Calculated properties

r²SCAN+U gives CaNi(TeO3)2 (space group C2/c) (remark: the magnetic order is undecided) a maximum on-site magnetic moment of 1.70 Bohr magnetons, a Js of 0.00 T and an energy by which FM order is favored over the best competing order of 0.0 meV per magnetic atom.

r²SCAN+rVV10 gives CsSr2Br5 (space group I4/mcm) a cell volume per atom of 33.8 Å3/atom.

r²SCAN+rVV10 gives Cs2CoI4 (space group Pnma) a formation energy from the elements of -1.18 eV/atom.

r²SCAN0 gives CsLaCl4 (space group Cmc21) a computed smallest direct gap of 6.99 eV, a ρ of 2.98 g/cm3 and a signed distance to the hull of all other phases (positive above) of 66 meV/atom.

HSE06 predicts that LiNdTiO4 (space group P4/nmm) (remark: 4f levels left out) has a computed band gap of 4.06 eV.

HSEsol predicts that Cs2AgBi (space group Cmcm) has a cell volume per atom of 42.5 Å3/atom.

Experimentally, PtI4 (I41/a) has a density of 6.064 g/cm³. Experimentally, PtI4 (phase not stated) has a cohesive energy of 2.22 eV per atom (heats of formation). r²SCAN+rVV10 gives gamma-PtI4 a ρ of 6.52 g/cm3, a signed distance to the hull of all other phases (positive above) of -19 meV/atom and a cohesive energy Ec of 2.55 eV/atom.

HSE06 predicts that HgBF4 (space group C2) has a computed band gap of 3.96 eV.

r2SCAN gives Li3PdZn2 (space group P4/mmm) (spin-paired calculation) a formation energy from the elements of -0.24 eV/atom.

r2SCAN gives LiNbN2 (space group Pc) a magnetic moment of 0.00 Bohr magnetons per atom.

When CaAlF5 (C2/c) is measured, the volume is 13.09 Å³/atom (diffraction). PBE predicts that CaAlF5 (space group C2221) has a cell volume per atom of 13.0 Å3/atom.

PBE predicts that Li4TeCl2 (space group I41/a) has a formation energy from the elements of -1.46 eV/atom.